DFT results

Ti<sub>4</sub>PtZn (Cmmm) was studied in HSE06, where its lowest optical phonon at the zone centre (negative if imaginary) equals 77.35 cm⁻¹. In experiments on GeO2 (P42/mnm), the electronic permittivity is 4.4 (along c). In experiments on GeO2 (hexagonal, P3121), the size of the birefringence is 0.04. In experiments on GeO2 (quartz, P3121), the refractive index is 1.735. GeO<sub>2</sub> (I4<sub>1</sub>/amd) was studied in PBEsol, where its lowest optical phonon at the zone centre (negative if imaginary) equals 192.7 cm⁻¹, its mean electronic relative permittivity equals 4.091, its long-wavelength refractive index (mean over directions) equals 2.023 and its birefringence (extraordinary less ordinary index) equals 0.013. Sr2PtH4 (I4/mmm) (+2% biaxial strain in the (001) plane, other dimensions held) was studied in PBEsol, where its lowest optical phonon at the zone centre (negative if imaginary) equals 78.91 cm⁻¹. Within r2SCAN, B<sub>5</sub>Bi<sub>2</sub>As<sub>2</sub>Sb (R3m) (+2% biaxial strain in the (0001) plane) is found to have a lowest optical phonon at the zone centre (negative if imaginary) of 51.53 cm⁻¹. Within PBEsol, Pb<sub>3</sub>Sc<sub>4</sub>O<sub>9</sub> (R-3) is found to have a lowest optical phonon at the zone centre (negative if imaginary) of -132.0 cm⁻¹, a mean electronic relative permittivity of 6.625, a long-wavelength refractive index (mean over directions) of 2.574 and a birefringence (extraordinary less ordinary index) of 0.007. When Sr2TiO4 (I4/mmm) is measured, the thermal conductivity is 2.9 W/(m K) (film, 200 nm, along c, 295 K, time-domain thermoreflectance). Within PBEsol, Ruddlesden-Popper Sr<sub>2</sub>TiO<sub>4</sub> (+0.75% shear strain between [001] and [110]) is found to have a lowest optical phonon at the zone centre (negative if imaginary) of 113.9 cm⁻¹, a mean lattice thermal conductivity at 300 K of 5.401 W/(m K), a lattice thermal conductivity across the c axis at 300 K of 5.834 W/(m K), a lattice thermal conductivity along the c axis at 300 K of 4.536 W/(m K) and a mean lattice thermal conductivity at 300 K with a single isotope of each element of 5.419 W/(m K). Within r2SCAN, Nb5Ga (Cmmm) is found to have a lowest optical phonon at the zone centre (negative if imaginary) of 100.2 cm⁻¹. Within rVV10, LuScO<sub>2</sub>BrCl (Pmm2) is found to have a lowest optical phonon at the zone centre (negative if imaginary) of 37.43 cm⁻¹. Within PBEsol, MgCdZn<sub>5</sub>Se<sub>7</sub> (R3m) is found to have a lowest optical phonon at the zone centre (negative if imaginary) of 22.18 cm⁻¹. Within PBEsol, Nb<sub>2</sub>VCN<sub>2</sub> (Cm) is found to have a lowest optical phonon at the zone centre (negative if imaginary) of 216.2 cm⁻¹, an electron-phonon coupling constant λ of 0.311 and an electrons' mean free path at 300 K of 5.360 nm. B20 RuGe was studied in PET-OMat-S (machine-learned potential), where its lowest optical phonon at the zone centre (negative if imaginary) equals 105.6 cm⁻¹. Within PBEsol, beta-Ga<sub>2</sub>Se<sub>3</sub> (-0.8% biaxial strain in the (001) plane) is found to have a lowest optical phonon at the zone centre (negative if imaginary) of 51.40 cm⁻¹.